First-principles data

Ti (Im-3m)
functional: rev-vdW-DF2
mean atomic volume: 16.8 Å^3/atom
experimental value: volume 17.68 Å³/atom (298 K, diffraction)

Pb₂TiCaO₆ (P4mm), (001) biaxial strain, ε = +1.5%
functional: DFT (r2SCAN)
mean atomic volume: 14.0 Å^3/atom

CoK₅SeO₂ (P4/mmm)
functional: LDA+U
mean atomic volume: 25.2 Å^3/atom

Ag₅ScAs (P4/mmm), (001) biaxial strain, ε = +1%
functional: DFT-PBEsol
mean atomic volume: 18.7 Å^3/atom

C12H4Cl4S4 (P21/c), at 1 GPa
functional: HSE06+D3(BJ)
mean atomic volume: 13.7 Å^3/atom
experimental value: C12H4Cl4S4 (P21/c) at ambient pressure: volume 14.94 Å³/atom (123 K, diffraction)

Co₆BSiGe (P-6), treated as non-magnetic
functional: DFT-PBEsol
mean atomic volume: 10.0 Å^3/atom

CsBr₃ (R-3m)
functional: DFT (r2SCAN)
mean atomic volume: 59.2 Å^3/atom

ordered Zn₀.₅Hg₀.₅Se₀.₇₅S₀.₂₅ (Pm)
functional: DFT (LDA)
mean atomic volume: 23.5 Å^3/atom

alpha-Cr
functional: DFT-PBEsol
mean atomic volume: 11.2 Å^3/atom
experimental value: volume 11.99 Å³/atom (diffraction)

L12-ordered PtFe₃
functional: PET-OMat-S (machine-learned potential)
mean atomic volume: 13.1 Å^3/atom
experimental value: volume 14.49 Å³/atom (diffraction)

Cu2SiTe4 (I-42m)
functional: MACE-MPA-0 (machine-learned potential)
mean atomic volume: 28.3 Å^3/atom

Ti3SiB (Cmcm)
functional: DFT (r2SCAN)
mean atomic volume: 14.2 Å^3/atom

Pb₃Sn₃Se₅Te (P3m1)
functional: DFT-PBEsol
mean atomic volume: 28.1 Å^3/atom

AgCo₄Ni₃ (Cm)
functional: DFT-PBEsol
mean atomic volume: 11.2 Å^3/atom

Rb3NbSe3Te (Cc)
functional: DFT (r2SCAN)
mean atomic volume: 38.3 Å^3/atom

HfTi4S10 (P-3m1), +1.5% biaxial strain in the (0001) plane
functional: r2SCAN+D3(BJ)
mean atomic volume: 20.1 Å^3/atom

Ge (P4₃2₁2)
functional: DFT (r2SCAN)
mean atomic volume: 20.9 Å^3/atom
experimental value: volume 20.45 Å³/atom (diffraction)

ZnV₄C₂As (P-6m2)
functional: PET-MAD-S 1.6 (machine-learned potential)
mean atomic volume: 11.8 Å^3/atom

Na₂CsP (R-3m)
functional: DFT-PBEsol
mean atomic volume: 31.5 Å^3/atom

Cd₂Cu₂Ba₂Te₅ (P1), under 0.5 GPa
functional: hybrid DFT (HSE06)
mean atomic volume: 31.7 Å^3/atom

SbBPAs (R3m)
functional: DFT-PBEsol
mean atomic volume: 18.1 Å^3/atom

CaSnO3 (R-3)
functional: CHGNet 0.3.0 (machine-learned potential)
mean atomic volume: 13.9 Å^3/atom
experimental value: volume 13.29 Å³/atom (diffraction)

Ga₃Mg (Pm-3m)
functional: DFT (r2SCAN)
mean atomic volume: 17.8 Å^3/atom

Au3PSe4 (I-42m)
functional: vdW-DF
mean atomic volume: 28.2 Å^3/atom